Task: estimate the PBE result for a 2D form of InBiPF (remark: doubtful).
Answer: ionization energy 5.61 eV

Task: estimate the RPBE result for GeSc₂Te₄ [#67] (remark: doubtful: it includes the strain energy of another functional's geometry).
Answer: formation energy -0.79 eV per atom

Task: estimate the PBEsol result for a sheet of WSe2.
Answer: electron affinity 3.47 eV

Q: What does PBE give for Mg₆CuS₇ [#166]?
A: The density is 2.952 g/cm³, the mean distance to the nearest neighbour is 2.585 Å, the lattice constant a is 3.670 Å, the lattice constant c is 62.77 Å and the mean distance from the Cu site to its 6 nearest neighbours is 2.518 Å.

Task: estimate the PBE result for BaCaHf₂O₆ [#123].
Answer: lattice constant a 4.151 Å, lattice constant c 8.300 Å, density 7.320 g/cm³ and mean distance to the nearest neighbour 2.231 Å

Task: estimate the PBEsol result for CsKPb₂I₆ [#123].
Answer: calculated smallest direct gap 1.201 eV

Task: estimate the MACE-MPA-0 (machine-learned potential) result for PtNi₅ [#12].
Answer: bulk modulus 218 GPa

Task: estimate the GW (G0W0 from PBE) result for zincblende aluminum phosphide [#216].
Answer: calculated smallest direct gap 4.031 eV
Measurements on it find a smallest direct gap of 3.62 eV (experimental value from Madelung's handbook).

Q: What does MACE-MPA-0 (machine-learned potential) give for M'-yttrium tantalate (+1.6% (001) biaxial strain, out-of-plane dimension fixed)?
A: The energy relative to the unstrained cell is 5.223 meV/atom and the mean in-plane stress, positive in tension is 3.920 GPa.

Q: What does rigid-ion Morse (force field) give for MgZnO₂ [#156] ((0001) plane strained biaxially by +3.6%) (remark: doubtful: it relaxed to a cell whose proportions differ from the given one's by over 8%)?
A: The energy relative to the unstrained cell is -12.56 meV/atom and the mean in-plane stress, positive in tension is -8.614 GPa.

Task: estimate the PBEsol result for HfO2 [P42/nmc] (+3% biaxial strain in the (001) plane).
Answer: mean electronic relative permittivity 5.175, long-wavelength refractive index (mean over directions) 2.275 and birefringence (extraordinary less ordinary index) -0.172
As measured, unstrained HfO2 (phase not stated) has an electronic permittivity of 4 (refractive index squared) and a refractive index of 1.95 (infrared).

Q: What does PBEsol give for CuCdSe₂ [#160]?
A: The formation energy is -0.26 eV per atom.